Simulation summary

When the (101) face of La2Hf2O5Se2 (space group I4/mmm) (4.0 Å film) is calculated with HISS+SOC, the ionization potential is 5.70 eV.

We ran r2SCAN on the (100) surface of Fe4Pd4Ni (space group I4/mmm) (8.0 Å film) and found that its theoretical band gap is 0.00 eV.

We ran PET-OMat-S (machine-learned potential) on a Sc_{Nb} center (3-fold site) in Nb3GaC2 (space group P6_3/mmc) (1 in 24) and found that its substitution energy is -0.56 eV.

When an ultrathin sheet of Bi2Sb2Se3Te3 is calculated with HSE06, the ionization potential is 5.68 eV.

We ran HSE06 on AgVF6 (space group C2/m) and found that its theoretical smallest direct gap is 2.076 eV.

We ran AM05 on an O_{i}^{×} center in ordered Mg0.5Zn0.5Se (space group Cm) (24-atom cell, from the pure elements) (remark: doubtful: it includes the strain energy of another functional's geometry) and found that its formation energy is -0.79 eV.

We ran HSE06 on ZnCd5Be2S4Te4 (space group Cm) and found that its energy of mixing from Cd3BeS2Te2 and Zn3BeS2Te2 in the Pm structure is -9.376 meV/atom.

When zinc-blende CdSe (space group F-43m) is calculated with r2SCAN, the lattice constant a is 6.138 Å, the density is 5.498 g/cm³, the mean distance to the nearest neighbour is 2.658 Å and the mean distance from Se to its 4 nearest neighbours is 2.658 Å. Measurements on it find a = 6.05 Å (cubic, 300 K) and a density of 5.66 g/cm³ (zinc blende).

We ran r2SCAN on a S_{i}^{×} center in Ba3Nb2S7 (space group I4/mmm) (24-atom cell, from the pure elements) and found that its formation energy is 0.73 eV.

We ran PBEsol on rock-salt SnSe and found that its volume is 26.4 Å³ per atom. Measurements on it find a volume of 27.27 Å³/atom (diffraction).

When Cu3SbTe4 (space group I-42m) is calculated with r2SCAN, the lattice constant a is 6.077 Å and the lattice constant c is 12.09 Å.

When Ti4Fe3Pd (space group P4/mmm) is calculated with r2SCAN (remark: doubtful), the density of states within about 0.4 eV of the Fermi level is 0.727 states/eV per atom, the spin polarisation near the Fermi level is -6.97 % and the largest spin moment on one atom is 1.998 μB.

We ran r2SCAN on a Ta_{Sc} center (site 2 of 2) in Sc3ZrPd12 (space group P4/mmm) (1 in 6) and found that its density of states within about 0.4 eV of the Fermi level is 0.349 states/eV per atom.

When La4Fe2AlGaC2 (space group I4/mmm) is calculated with r2SCAN, the formation energy is -0.23 eV per atom.

We ran vdW-DF2 on the (100) surface of NbWMo3 (space group I4mm) (11.1 Å film) (remark: doubtful: it includes the strain energy of another functional's geometry) and found that its surface energy is 2.88 J/m².

When Ti2V3Fe (space group R-3m) is calculated with r2SCAN, the formation energy is -0.08 eV per atom.

When V2Mn3Ru3 (space group R3m) is calculated with r2SCAN (remark: doubtful), the lattice constant a is 4.241 Å and the lattice constant c is 20.77 Å.

We ran r2SCAN on the (11-20) face of CrIr (space group P-6m2) (4.0 Å film) (remark: doubtful: the cells may be in different spin or electronic states, so their differences needn't come from the stated change) and found that its surface energy is 2.59 J/m².

We ran PBEsol on Zr3TiRh4 (space group P4/mmm) and found that its formation energy is -0.74 eV per atom.

When the (100) surface of Mg2Zn3S5 (space group I-4m2) (7.7 Å film) is calculated with rVV10, the electron affinity is 3.77 eV.

When the (11-20) surface of Mn2Co2SiGe (space group P-6m2) (7.9 Å film) is calculated with SevenNet-0 (machine-learned potential), the surface energy is 1.65 J/m².

We ran r2SCAN+rVV10 on ScGeSb3Te7 (space group P3m1) and found that its lattice constant a is 4.237 Å and its lattice constant c is 24.04 Å.

We ran LDA on Nb3Al2C (space group P4_132) (remark: doubtful: it includes the strain energy of another functional's geometry) and found that its formation energy is -0.50 eV per atom.

We ran r2SCAN+D3(BJ) on Te2As2S (space group C2/m) and found that its volume is 25.5 Å³ per atom.

When double perovskite Ba2HoTaO6 is calculated with HSE06, the net magnetic moment is 0.40 μB per atom.

When CrIr2Rh (space group I-4m2) is calculated with r2SCAN+rVV10, the density of states within about 0.4 eV of the Fermi level is 0.908 states/eV per atom, the spin polarisation near the Fermi level is 17.17 % and the largest spin moment on one atom is 2.304 μB.

When the (100) face of CdSnZn2Te4 (space group I-4) (16.3 Å film) is calculated with r2SCAN, the electron affinity is 4.21 eV.

We ran r2SCAN on Na substituting for Ti (site 2 of 2) in D024 TiPd3 (space group P63/mmc) (1 in 12) and found that its lattice constant a is 5.525 Å, its lattice constant c is 8.971 Å, its mean distance from the doped site to its 12 nearest neighbours is 2.820 Å and its change in volume per atom is 0.445 %.

We ran r2SCAN+SOC on the (001) face of Y2C (space group Fd-3m) (10.2 Å film) and found that its work function is 2.82 eV. Experiment gives Y2C (R-3m) a work function of 2.9 eV (polycrystal, photoelectron spectroscopy).

When a Ti_{Cr} center in Ca2CrTaO6 (space group C2/m) (1 in 4) is calculated with r2SCAN (remark: not the ground state), the lattice constant a is 9.455 Å, the lattice constant b is 5.483 Å, the lattice constant c is 5.498 Å, the mean distance from the doped site to its 6 nearest neighbours is 2.003 Å and the change in volume per atom is 0.799 %.

When the (010) face of BaO6Cl2 (space group Fdd2) (13.3 Å film) is calculated with r2SCAN, the electron affinity is 1.67 eV.

We ran PBEsol on Au2In (space group Cmc2_1) and found that its lattice constant a is 4.372 Å, its lattice constant b is 9.295 Å, its lattice constant c is 5.636 Å, its density is 14.75 g/cm³, its mean distance to the nearest neighbour is 2.818 Å and its shortest distance between two atoms is 2.809 Å.